Computed values

## U<sub>3</sub>NiRu<sub>2</sub>Al<sub>3</sub> (space group P-62m)
r2SCAN results
largest sphere-integrated spin magnetisation: 1.96 μB

## CoIn<sub>2</sub>SnO<sub>6</sub> (space group R3)
r2SCAN+U results
largest sphere-integrated spin magnetisation: 2.61 μB

## Cr2P3O10 (space group P21/m)
r2SCAN+U results
largest sphere-integrated spin magnetisation: 2.77 μB
total energy of the lowest non-AM ordering minus that of the lowest AM ordering: -14 meV per magnetic atom

## Cs<sub>4</sub>FeO<sub>4</sub> (space group P2<sub>1</sub>/c)
r2SCAN+U results
largest sphere-integrated spin magnetisation: 3.08 μB
total energy of the lowest non-AM ordering minus that of the lowest AM ordering: -0.4 meV per magnetic atom

## MoP<sub>4</sub>O<sub>12</sub> (space group C2/c)
r2SCAN+U results
largest sphere-integrated spin magnetisation: 1.14 μB
avg. spin splitting (VBM − 1 eV to VBM): 0.007 eV
average spin splitting within 1 eV above the conduction band minimum: 0.009 eV
total energy of the lowest non-AM ordering minus that of the lowest AM ordering: 0.0 meV per magnetic atom

## KMnPuBr<sub>6</sub> (space group P-31c)
r2SCAN+U results
largest sphere-integrated spin magnetisation: 4.81 μB

## monoclinic NaPu2Rb3Se6 (space group C2/m)
r2SCAN+rVV10 results
largest sphere-integrated spin magnetisation: 4.19 μB

## Co(H2SeO3)2Cl2·2H2O (space group P21/c)
r2SCAN+U+rVV10 results
largest sphere-integrated spin magnetisation: 2.61 μB
total energy of the lowest non-AM ordering minus that of the lowest AM ordering: -1.2 meV per magnetic atom

## Sc<sub>4</sub>FeRu<sub>3</sub> (space group I4/mmm)
r2SCAN results
largest sphere-integrated spin magnetisation: 2.74 μB

## CeZn (space group Pm-3m)
r2SCAN results
largest sphere-integrated spin magnetisation: 1.08 μB
measured: ordered moment = 1.91 μB (for Ce, at 8 K, by neutron diffraction, on a single crystal)

## Rb<sub>2</sub>SrMnBr<sub>6</sub> (space group Fm-3m)
r2SCAN+U+rVV10 results
largest sphere-integrated spin magnetisation: 4.54 μB

## Mo<sub>4</sub>Cr<sub>2</sub>Ge<sub>3</sub>C<sub>3</sub> (space group C2/c)
r2SCAN results
largest sphere-integrated spin magnetisation: 1.99 μB
total energy of the lowest non-AM ordering minus that of the lowest AM ordering: -112 meV per magnetic atom

## La2FePtO6 (space group P-1)
r2SCAN+U results
largest sphere-integrated spin magnetisation: 3.35 μB

## RbTlTcBr6 (space group C2/c)
r2SCAN+rVV10 results
largest sphere-integrated spin magnetisation: 2.15 μB

## CuCoTeO6 (space group Pc)
r2SCAN+U results
largest sphere-integrated spin magnetisation: 1.04 μB
total energy of the lowest non-AM ordering minus that of the lowest AM ordering: -53 meV per magnetic atom

## β-MoFeO4
r2SCAN+U results
largest sphere-integrated spin magnetisation: 3.46 μB